r²SCAN gives NbN in Fm-3m a volume of 10.7 Å³/atom. When it is measured, the volume is 10.50 Å³/atom (diffraction).

PET-OMat-S (machine-learned potential) gives ordered In0.5Al0.5P0.5Sb0.5 in Pmm2, #25 (under uniaxial strain of +0.75% in the [100] direction) a volume of 28.1 Å³/atom.